Compound	Space group	Case	Theory	Remark	Result	expt.
InAl2B2As5	#160	(11-20) facet, slab thickness = 7.6 Å	HISS	-	E_vac − E_CBM 4.1 eV	-
Ti6C5O	C2/m	-	DFT-PBEsol	without LO-TO splitting	top zone-centre optical mode 721 cm⁻¹	-
L12 TiPt3	-	-	TM	-	electronic density of states near the Fermi level (within about 0.4 eV) 0.738 states/eV per atom	-
BaThP2O8	#15	neutral v_Th defect, 48-atom cell, chemical potentials of the pure elements	DFT-PBEsol	-	formation energy E_f 18.6 eV	-
LaRhCuZn	#160	(11-20) facet, slab thickness = 4.3 Å	DFT-r2SCAN	-	surface formation energy 1.2 J m⁻²	-
SrLaGaO4	#107	(1 0 0) facet, slab thickness = 9.6 Å	DFT-PBEsol	-	E_vac − E_CBM 1.8 eV	-
Y5Pd4In	#123	(1 1 0) facet, slab thickness = 7.4 Å	DFT-r2SCAN	-	mean nearest-neighbour distance 2.950 Å; separation of the film's two opposite outermost atomic planes 5.190 Å; shortest interatomic distance 2.802 Å	-
Zr5Ru4Cu	P4/mmm	(101) surface, 12.6 Å film	DFT-r2SCAN	-	electronic density of states near the Fermi level (within about 0.2 eV) 0.615 states/eV per atom	-
In7NiSe8	P3m1	close pair	optPBE-vdW	doubtful: it includes the strain energy of another functional's geometry	pairwise interaction energy ΔE_int (positive = repulsive) 0.359 eV	-
InGa4As2Sb3	#160	Se_Sb defect (site 3 of 3), site fraction 1/9	r²SCAN+SOC	doubtful: it includes the strain energy of another functional's geometry	substitution energy E_sub 0.1 eV	-
Ca2PtPd3Si4	#115	neutral Pt_Pd defect (5-fold site), 40-atom cell, chemical potentials of the pure elements	PET-OMAD-S (machine-learned potential)	-	formation energy E_f -0.6 eV	-
BaIrPdIn2	P4/nmm	neutral In vacancy (4-fold site), 30-atom cell	DFT-r2SCAN	-	average outward relaxation of the first-neighbor shell around the defect 0.150 Å; max. displacement of host atoms 0.182 Å	-
W2P3	#12	As_P defect (site 1 of 3), site fraction 1/18	DFT-r2SCAN	-	a-axis lattice constant 12.80 Å; lattice constant b 3.219 Å; cell parameter along the c axis 9.268 Å; average bond length at the dopant site (4 nearest neighbors) 2.505 Å; atomic volume change ΔΩ/Ω_0 0.815 %	-
V3Ru4Ni	#139	(1 0 0) facet, slab thickness = 4.2 Å	BEEF-vdW	-	electron work function 4.9 eV	-
Sr3VPO8	#160	-	DFT-PBEsol	-	ΔE_mix vs. R-3m Sr3V2O8 and R-3m Sr3P2O8 8.234 meV atom⁻¹	-
NiAuIn2	#164	(11-20) facet, slab thickness = 6.2 Å	DFT-PBEsol	-	electron work function 4.3 eV	-
Pt2Se3	#12	neutral v_Se defect (site 2 of 3), calculated in a cell of 30 atoms	r²SCAN-L	-	electronic density of states near the Fermi level (within about 0.4 eV) 0.366 states/eV per atom	-
brownmillerite Sr2In2O5	-	Mn_In defect (6-fold site), site fraction 1/8	DFT-HSE06	-	computed largest E_g near the Fermi energy 2.552 eV; computed energy of the lowest unoccupied state relative to the highest occupied state 2.552 eV; cell spin magnetic moment 4 Bohr magnetons; maximum local spin moment 3.489 Bohr magnetons	-
Al2Se3	-	slab cut parallel to the (110) plane, approximately 7 Å thick, with Te on the outermost Se sites	DFT-r2SCAN	-	ionization potential (IP) 5.9 eV	-
TaMn2Ga	Fm-3m	neutral Mn vacancy, 32-atom cell	DFT-PBEsol	-	average outward relaxation of the first-neighbor shell around the defect -0.067 Å; max. displacement of host atoms 0.072 Å	-
ordered In0.2Ga0.8Sb	#82	(1 0 0) facet, slab thickness = 14.7 Å	DFT-r2SCAN	-	E_vac − E_CBM 4.0 eV	-
Y6Al2C	-	slab cut parallel to the (111) plane, ≈11-Å-thick layer with the outermost Al substituted by Sn, indices in the ordered crystal's lattice basis	DFT (LDA)	-	electron work function 3.8 eV	-
YRh3Sn2	#183	neutral v_Rh defect, calculated in a cell of 36 atoms	DFT-HSE06	-	electronic density of states near the Fermi level (within about 0.4 eV) 0.252 states/eV per atom	-
MnPdO4	#14	neutral v_Pd defect, calculated in a cell of 36 atoms	BEEF-vdW	doubtful: the moment doesn't fit the electron count, so bands are partly filled on this k-mesh	cell spin magnetic moment 1.129 Bohr magnetons; maximum local spin moment 2.479 Bohr magnetons	-
PtGeSe	#29	-	DFT-HSE06	-	density ρ 10.49 g/cc; mean nearest-neighbour distance 2.461 Å; a-axis lattice constant 6.023 Å; lattice constant b 6.076 Å; cell parameter along the c axis 5.996 Å; mean bond length at the Ge site for 4-fold coordination 2.467 Å	density = 10.52 g/cm³ (orthorhombic, X-ray density), a = 6.015, b = 6.072, c = 5.992 Å (diffraction, on the paper's own axes)
RaBiO2I	#63	-	HISS	-	computed lowest direct bandgap 4.542 eV	-
Mg2ZrPb	P4/mmm	-	HISS	-	V/N 22 Å³ per atom	-
V6W5Mo	#12	Ta_W defect (site 2 of 3), site fraction 1/10	r²SCAN+SOC	-	electronic density of states near the Fermi level (within about 0.4 eV) 0.942 states/eV per atom	-
beta-MoGe2	#139	Cd_Mo defect, site fraction 1/9	SevenNet-0 (machine-learned potential)	-	substitution energy E_sub 2.2 eV	-
Zr2Ti2CrN5	#139	-	BLYP	-	computed band-gap energy 0.0 eV	-
Al2BP2As	#119	(1 0 0) facet, slab thickness = 9.1 Å	DFT-PBEsol	-	surface formation energy 0.8 J m⁻²	-
YFBr2	#194	isolated sheet, 3-layer-thick film	rev-vdW-DF2	-	ionization potential (IP) 7.6 eV	-